With r²SCAN+D3(BJ), we obtain for 1T-SnSe₂ (remark: doubtful: two programs disagree under rev-vdW-DF2) a lattice constant c of 6.222 Å. Experiment gives it a = 3.81, c = 6.14 Å (single crystal).

Calculations on AuCuIn2Se4 [I-4] with PBEsol yield a lowest optical phonon at the zone centre (negative if imaginary) of 17.60 cm⁻¹.

With SG4, we obtain for BaAsF [Cmcm] (-2% biaxial strain in the (001) plane) a volume of 22.4 Å³/atom.

Calculations on ScTaO4 [I-4m2] with LDA yield a volume of 12.7 Å³/atom.

Calculations on RbBeP [P6₃/mmc] with PBEsol yield a volume of 21.9 Å³/atom.

Calculations on CuAl₃ [P4/nmm] (in the unit cell of AgAl₃) with rev-vdW-DF2 yield a density of states within about 0.2 eV of the Fermi level of 0.368 states/eV per atom.

Calculations on ordered ScSi₀.₅Ge₀.₅Se₃ [R3] (-4.5% equibiaxial strain in (0001), other strain components zero) with rVV10 (remark: without LO-TO splitting) yield a highest zone-center phonon of 441 cm-1.

With MACE-MPA-0 (machine-learned potential), we obtain for YPtAs [P63mc] (remark: without LO-TO splitting) a highest zone-center phonon of 207 cm-1.

Calculations on BaGeO₃ [R-3] ((11-20)-plane biaxial strain: +0.5%) with r2SCAN yield a lowest optical phonon at the zone centre (negative if imaginary) of 91.46 cm⁻¹, a mean electronic relative permittivity of 3.845 and a long-wavelength refractive index (mean over directions) of 1.961. Measurements on unstrained BaGeO3 (hexagonal) find a refractive index of 1.726 (at 589 nm, greatest principal value).

Calculations on InAl₂As₂Bi [P3m1] (in the unit cell of InAl₂As₂Sb) with HSE06 yield a calculated band gap of 0.40 eV.

With LAK, we obtain for Zr₂HfGeO₈ [I-4] (remark: doubtful: it includes the strain energy of another functional's geometry) a formation energy of -3.38 eV/atom.

With PBEsol, we obtain for TiTaHfRu₃ [P3m1] a density of states within about 0.2 eV of the Fermi level of 0.636 states/eV per atom, a shear modulus (Hill average) of 95.36 GPa, a Young's modulus (Hill average) of 252.5 GPa, an elastic constant C11 of 363.7 GPa, an elastic constant C12 of 173.3 GPa and an elastic constant C13 of 180.3 GPa.

With r2SCAN, we obtain for Hf₄AuGeN₂ [P-6m2] a resistivity from phonons at 300 K (in the basal plane) of 31.85 μΩ cm, a resistivity from phonons at 300 K (along c) of 127.3 μΩ cm, an electron-phonon coupling constant λ of 0.527 and an electrons' mean free path at 300 K of 5.205 nm.

With AM05, we obtain for Ti₅Cu [Cmmm] a calculated band gap of 0.00 eV.

Calculations on MnZn₃Te₄ [P-42m] with PBEsol yield a largest spin moment on one atom of 4.199 μB.

With mBJ, we obtain for CdZn₂S₃ [I-4m2] (+3% equibiaxial strain in (001), other strain components zero) a calculated smallest direct gap of 3.032 eV.

Calculations on Na2AuCl [Fm-3m] with r2SCAN yield a hole mass (harmonic mean over directions) of 0.478 m_e.

With PBEsol, we obtain for VMo [Pm-3m] a volume of 14.0 Å³/atom.

With HSE06, we obtain for TiZr₂Al [I4/mmm] a calculated band gap of 0.00 eV.

With PBEsol, we obtain for MnS [I-4m2] a largest spin moment on one atom of 3.783 μB. In the lab, MnS (α, Fm-3m) shows an ordered moment of 5 μB (for Mn, 4.2 K).

With r2SCAN, we obtain for YVO₄ [I4₁/amd] a shear modulus (Hill average) of 53.35 GPa, a Young's modulus (Hill average) of 142.1 GPa, an elastic constant C11 of 254.5 GPa, an elastic constant C12 of 50.51 GPa, an elastic constant C13 of 88.70 GPa and an elastic constant C33 of 319.1 GPa. Measurements on it find a Young's modulus of 133 GPa, a C11 of 244.5 GPa (zircon, 300 K, ultrasonic), a C12 of 48.9 GPa, a C13 of 81.2 GPa and a C33 of 313.7 GPa (zircon, 300 K, ultrasonic).

Calculations on ZrSe2 [R-3m] (on the lattice of ZrS2) with r²SCAN+D3(BJ) (remark: without LO-TO splitting) yield a highest zone-center phonon of 286 cm-1.

With LAK, we obtain for A15 Zr₃Sn [Pm-3n] a formation energy of -0.31 eV/atom.

With PET-OMAD-S (machine-learned potential), we obtain for Ag5Al [P4/mmm] (+0.75% uniaxial strain along [100]) a lowest optical phonon at the zone centre (negative if imaginary) of 56.10 cm⁻¹.